First-principles data

rocksalt HfN
functional: TPSS
volume: 11.6 A^3/atom
observed: volume 11.53 Å³/atom (diffraction)

cubic barium zirconium ruthenium oxide (Ba2ZrRuO6) [Fm-3m, #225]
functional: RPBE
volume: 14.4 A^3/atom

SnGeSeTe [R3m], +3% uniaxial strain along [0001]
functional: MACE-MPA-0 (machine-learned potential)
volume: 29.0 A^3/atom

tetragonal silver indium tin antimonide (Ag9InSnSb) [P4mm, #99]
functional: SevenNet-l3i5 (machine-learned potential)
volume: 19.6 A^3/atom

trigonal ClI2Na3 [P-3m1, #164]
functional: PBE+D3
volume: 29.3 A^3/atom

orthorhombic TaNb intermetallic [Cmmm, #65]
functional: PBE
volume: 18.2 A^3/atom

orthorhombic C3NTi2W2 [Fmm2, #42]
functional: MACE-MPA-0 (machine-learned potential)
volume: 10.3 A^3/atom

CsScCl4 [P42/nmc], -1% biaxial strain in the (001) plane
functional: PBEsol
volume: 36.7 A^3/atom

trigonal copper indium aluminum selenide (Cu2InAlSe4) [P-3m1, #164]
functional: r2SCAN
volume: 24.1 A^3/atom

tetragonal zirconium gold copper silicide (Zr2AuCuSi4) [P-4m2, #115]
functional: PBEsol
volume: 15.9 A^3/atom

HfTiWN3 [P3m1]
functional: RPBE
volume: 10.7 A^3/atom

cuprite Cu2O
functional: LDA
volume: 12.2 A^3/atom
observed: volume 12.97 Å³/atom (diffraction)

CuAu-ordered AsGa2P [P-4m2, #115]
functional: PBE
volume: 22.4 A^3/atom

Nb3ReS4Se4 [P3m1]
functional: r2SCAN+D3(BJ)
volume: 20.3 A^3/atom

rhombohedral LiO3P [R-3c, #167]
functional: PBEsol
volume: 10.6 A^3/atom
observed: LiO3P (P21/c): volume 11.91 Å³/atom (diffraction)

trigonal GePb2STe2 [P3m1, #156]
functional: PET-MAD-S 1.6 (machine-learned potential)
volume: 30.3 A^3/atom

orthorhombic Cu6InBi intermetallic [Pmm2, #25]
functional: PBE
volume: 15.6 A^3/atom

CsCaH3 [Pm-3m], +1% biaxial strain in the (111) plane
functional: CHGNet 0.3.0 (machine-learned potential)
volume: 19.9 A^3/atom

RuPt [P-6m2], at 4 GPa
functional: PET-MAD-S 1.6 (machine-learned potential)
volume: 14.2 A^3/atom

InGa3N4 [Cm]
functional: PBE
volume: 13.0 A^3/atom

orthorhombic BiGe2Sb3Te8 [C222, #21]
functional: MACE-MPA-0 (machine-learned potential)
volume: 32.6 A^3/atom

Rh [P63/mmc]
functional: PBEsol
volume: 13.5 A^3/atom
observed: Rh (Fm-3m): volume 13.75 Å³/atom (diffraction)

2H-AgGaO2
functional: PBEsol
volume: 12.1 A^3/atom
observed: AgGaO2 (Pna21): volume 13.59 Å³/atom (293 K, diffraction)

rhombohedral C2Hf2N3Ti3 [R3m, #160], +2.4% biaxial strain in the (0001) plane
functional: r2SCAN
volume: 11.1 A^3/atom